TaMoS in P4/nmm
functional: DFT (PBE)
density: 9.59 g/cm³
energy above competing phases: 164 meV/atom
cohesive energy: 6.31 eV/atom
states at Fermi level: 0.75 per eV per atom

ordered NaIn0.5Ga0.5Te2 in I-4, No. 82
functional: r2SCAN meta-GGA
magnetic moment: 0.00 μB/atom

HoAgSe2 in P3m1
functional: HSE06 hybrid DFT
remark: 4f levels left out
calculated band gap: 2.61 eV

CaPdSn intermetallic in Pnma, No. 62
functional: r2SCAN meta-GGA
formation energy: -0.84 eV/atom

NdC4SeBr in Pm, No. 6
functional: r2SCAN+rVV10
volume: 19.5 Å³/atom

Ca2VO3I in P2_1/m, No. 11
functional: r2SCAN meta-GGA
largest atomic moment: 1.38 μB
magnetisation: 0.00 T
size of the spin polarisation at Fermi level: 0.0 %
lead of parallel spins over the best other order: -5.1 meV per magnetic atom

calcium lead fluoride (CaPb2F6) in P-62m, No. 189
functional: HSE06 hybrid DFT
formation energy: -2.90 eV/atom

manganese telluride (MnTe) in P4/nmm, No. 129
functional: r2SCAN meta-GGA
calculated band gap: 1.48 eV
expt.: MnTe (P63/mmc): band gap = 1.3 eV (roughly, an indirect gap, at liquid-helium temperature, on a bulk sample)

tantalum vanadium oxide (TaVO4) in P2_1/c, No. 14
functional: r2SCAN+rVV10
splitting of the conduction edge between the spins: 0.00 eV

thallium niobium selenide (Tl2Nb3Se6) in R32, No. 155
functional: r2SCAN meta-GGA
volume: 24.6 Å³/atom

thorium titanium oxide (ThTiO4) in I4_1/amd, No. 141
functional: G0W0 with the Bethe-Salpeter equation (from r2SCAN)
remark: estimated for the indirect exciton, with the direct one at 5.48 eV
calculated optical gap by G0W0 and the Bethe-Salpeter equation: 5.23 eV

rubidium silver copper fluoride (Rb2AgCuF6) in P4/mmm, No. 123
functional: r2SCAN meta-GGA
formation energy: -2.24 eV/atom

ruthenium gallium germanide (Ru3Ga2Ge3) in P-1, No. 2
functional: HSE06 hybrid DFT
calculated least direct gap: 0.33 eV

Ba2YBiO6 in R-3
functional: DFT (PBE)
magnetic moment: 0.00 μB/atom

Ag2MnO4Cl in P4/nmm, No. 129
functional: r2SCAN+rVV10
formation energy: -0.92 eV/atom

scandium chromium hafnium oxide (ScCrHfO5) in Cmc2_1, No. 36
functional: DFT (PBE)
magnetic moment: 0.00 μB/atom

LuTiBi intermetallic in I4/mmm, No. 139
functional: r2SCAN meta-GGA
formation energy: -0.51 eV/atom

platinum chromium oxide (Pt2CrO6) in P2_1/c, No. 14
functional: r2SCAN+U
bulk modulus: 217 GPa

Mn2CrTaO6 in R3
functional: HSE06 hybrid DFT
band gap by HSE06: 4.19 eV

vanadium arsenide (VAs2) in C2/m, No. 12
functional: r2SCAN meta-GGA
bulk modulus: 129 GPa

Co3AgN in Pm-3m, double counting: fixed, kelvin: 600
functional: PBEsol+DMFT at 600 K with a fixed double counting
magnetic ions' share of the states at the poorer edge of the gap by DMFT, taken as 0 if there is no gap or a wide band sets it: 0.0 %
mean lasting moment of the Co atoms by DMFT: 1.0 μB

calcium nickel manganese oxide (CaNi3Mn4O12) in Im-3, No. 204
functional: r2SCAN+U
magnetic moment: 0.30 μB/atom

Ra(N3)2 in C2/m, No. 12
functional: r2SCAN meta-GGA
calculated band gap: 4.22 eV

lithium strontium tin oxide (Li2SrSnO4) in I-42m, No. 121
functional: r2SCAN meta-GGA
density: 4.65 g/cm³
energy above competing phases: 48 meV/atom
cohesive energy: 4.71 eV/atom

potassium iron chloride (K3Fe4Cl12) in P1, No. 1
functional: r2SCAN+U+rVV10
magnetic moment: 0.05 μB/atom

magnesium iron molybdenum oxide (Mg2FeMoO6) in P1, No. 1
functional: r2SCAN+U
magnetic moment: 0.00 μB/atom

barium thulium sulfide (Ba3Tm2S6) in I4/mmm, No. 139
functional: HSE06 hybrid DFT
formation energy: -2.27 eV/atom

cubic perovskite LiBaH3
functional: r2SCAN meta-GGA
density: 3.83 g/cm³
energy above competing phases: -58 meV/atom
cohesive energy: 2.75 eV/atom
expt.: density = 3.756 g/cm³ (perovskite, X-ray powder diffraction)

Ca3SiO5 in R-3, No. 148
functional: r2SCAN meta-GGA
calculated band gap: 5.09 eV

magnesium manganese iron arsenide (MgMnFe2As2) in P4mm, No. 99
functional: r2SCAN meta-GGA
formation energy: -0.35 eV/atom

Sr3Al2Bi4 intermetallic in C2/c, No. 15
functional: DFT (PBE)
calculated least direct gap: 0.08 eV

NiSnF6 in R-3
functional: r2SCAN+U
formation energy: -2.59 eV/atom